Calculated properties

At the HSE06@PBE level, orthorhombic HfGeO4 in #31 shows a theoretical minimum direct band gap of 3.546 eV.
At the PBEsol0 level, rhombohedral MgTiO3 in #148 (lattice parameters set to MgSnO3 values) shows a theoretical minimum direct band gap of 5.739 eV. In the lab, unstrained MgTiO3 (geikielite, R-3) shows a band gap of 3.7 eV.
At the PBE0 level, gamma-Li3PS4 shows a theoretical minimum direct band gap of 4.663 eV.
According to PBE, orthorhombic TiSiO4 in #65 has a theoretical minimum direct band gap of 1.067 eV.
According to r2SCAN+D3(BJ), MgCdSSe in P3m1 (+2.4% biaxial strain in the (10-10) plane, other dimensions held) has a theoretical minimum direct band gap of 1.675 eV.
According to PBEsol, a 2D form of CdGeSe2 has a theoretical minimum direct band gap of 0.302 eV.
According to HSE06+D3(BJ)-ATM, tetragonal Ba2ScTaO6 in #123 (ε_biax = -2.4% in the (001) plane) has a theoretical minimum direct band gap of 2.657 eV. As measured, unstrained Ba2ScTaO6 (Fm-3m) has a band gap of 4.66 eV (powder, diffuse reflectance).
At the HSE06@PBE level, trigonal ordered Ga0.75Al0.25Te0.125Se0.875 in #156 (ε_biax = +0.5% in the (10-10) plane) shows a theoretical minimum direct band gap of 1.280 eV.
At the HSE06@PBE level, a 2D form of ordered W0.5Mo0.5Se2 shows a theoretical minimum direct band gap of 2.086 eV.
At the HSE03 level, trigonal ordered Cd0.25Zn0.75Se0.25Te0.75 in #156 (at 3 GPa) shows a theoretical minimum direct band gap of 1.000 eV.
According to PBEsol, rhombohedral ordered In0.5Al0.5ScSe3 in #146 has a theoretical minimum direct band gap of 0.834 eV.
At the HSE06@PBE level, tetragonal Ag3Cl2F in #139 shows a theoretical minimum direct band gap of 3.807 eV.
At the r2SCAN level, trigonal ordered ZnS0.5Se0.5 in #156 (uniaxial [11-20] strain of -1.5%) shows a theoretical minimum direct band gap of 1.942 eV.
According to PBEsol, orthorhombic ordered Hf0.5Zr0.5O2 in #65 has a theoretical minimum direct band gap of 3.515 eV.
According to HSE06, Tl3VSe4 in I-43m has a theoretical minimum direct band gap of 2.427 eV.
According to r2SCAN+rVV10, α-PbO has a theoretical minimum direct band gap of 2.599 eV. In the lab, PbO (P4/nmm) shows a smallest direct gap of 2.84 eV (300 K, optical absorption).